With HSE06@PBE, we obtain for the (11-20) surface of MgCdSSe (space group P3m1) (12.5 Å film) an E_vac − E_VBM of 6.86 eV.
With DFT (PBEsol), we obtain for the (11-20) rhombohedral TiSiC₂ surface (space group R3m, no. 160) (6.3 Å thick layer) an E_vac − E_VBM of 4.30 eV.
In experiments on GaS (P63/mmc), the ionisation energy is 6.5 eV (ultraviolet photoemission in ultrahigh vacuum). Calculations on an atomically thin sheet of rhombohedral gallium sulfide GaS (space group R-3m, no. 166) (2L) with vdW-DF yield an E_vac − E_VBM of 5.80 eV.
With r²SCAN+D4, we obtain for an atomically thin sheet of hexagonal ordered AlSe₀.₅S₀.₅ (space group P6₃mc, no. 186) (1-layer slab) an E_vac − E_VBM of 6.31 eV.